First-principles data

* ScSb3S6 (P21/m): r2SCAN+rVV10 formation energy -0.75 eV per atom
* Na3LaOs2Si2O12 (Pn-3, #201): HSE06 formation energy -1.99 eV per atom
* KP3I4 (P-1): r2SCAN+rVV10 formation energy -0.42 eV per atom
* BiSnCl5 (Cc, #9): r2SCAN+rVV10 formation energy -1.21 eV per atom
* Nb2Mn3Fe (P63/mmc, #194): r2SCAN formation energy -0.03 eV per atom
* LaPO4 (I41/a): r2SCAN formation energy -3.24 eV per atom; vs experiment: LaPO4 (P21/c): formation enthalpy -1994 kJ/mol (powder, 298 K, oxide melt solution calorimetry)
* As2PoTe2 (R-3m): r2SCAN+D4 formation energy 0.06 eV per atom
* TeSe2 (P-3m1, #164), NM calculation: r2SCAN+rVV10 formation energy 0.00 eV per atom
* half-Heusler MnPtSb: r2SCAN formation energy -0.61 eV per atom
* Mg2Ni6Si5 (Pm-3, #200): r2SCAN formation energy -0.47 eV per atom
* YScHfSe5 (P1, #1): r2SCAN+rVV10 formation energy -1.86 eV per atom
* Rh2Si2Se (P21, #4): r2SCAN+rVV10 formation energy -0.69 eV per atom
* higher manganese silicide Mn4Si7, NM calculation: r2SCAN formation energy -0.02 eV per atom; vs experiment: Mn4Si7 (P-4c2): formation enthalpy -308.5 kJ/mol, or -0.2907 eV/atom (298 K)
* CsBPO4F (P3): HSEsol formation energy -2.63 eV per atom
* TaO2F (P3121): r2SCAN formation energy -3.28 eV per atom
* Bi2ZnZrO6 (Pc): r2SCAN+rVV10 formation energy -2.04 eV per atom
* EuNi3N3 (P6/mmm, #191): r2SCAN formation energy 0.20 eV per atom
* LiAgAl2S4 (Pc): r2SCANh formation energy -1.23 eV per atom
* Ga2RuO5 (P2/m, #10): r2SCAN formation energy -1.71 eV per atom
* Bi2Se3 (C2/m), no spin: r2SCAN+D4 formation energy -0.35 eV per atom; vs experiment: Bi2Se3 (R-3m): formation enthalpy -140.2 kJ/mol (298 K)
* Co5Ni3 (Pn-3m): r2SCAN formation energy 0.04 eV per atom
* V2MoO7 (Fmmm): r2SCAN+U+rVV10 formation energy -2.19 eV per atom
* YIn3N4 (Pmn21, #31): r2SCAN formation energy -0.53 eV per atom
* Pd2HfO5 (Pnma): r2SCAN formation energy -1.71 eV per atom
* YSi2N3 (Pba2, #32): r2SCAN formation energy -1.28 eV per atom
* SrCuAsF7 (P21/c): r2SCAN formation energy -2.72 eV per atom
* FeCrMoO6 (P21/c, #14): r2SCAN+U formation energy -1.95 eV per atom
* Al2TaO5 (R-3m, #166): r2SCAN formation energy -2.82 eV per atom
* VSeS (P63mc): r2SCAN+rVV10 formation energy -0.95 eV per atom
* V2RuAg (P4/nmm, #129): r2SCAN formation energy -0.08 eV per atom
* InNbRuS5 (Pm, #6): r2SCAN+rVV10 formation energy -0.87 eV per atom
* Ge2TcO6 (Pbcn, #60): HSE06 formation energy -1.61 eV per atom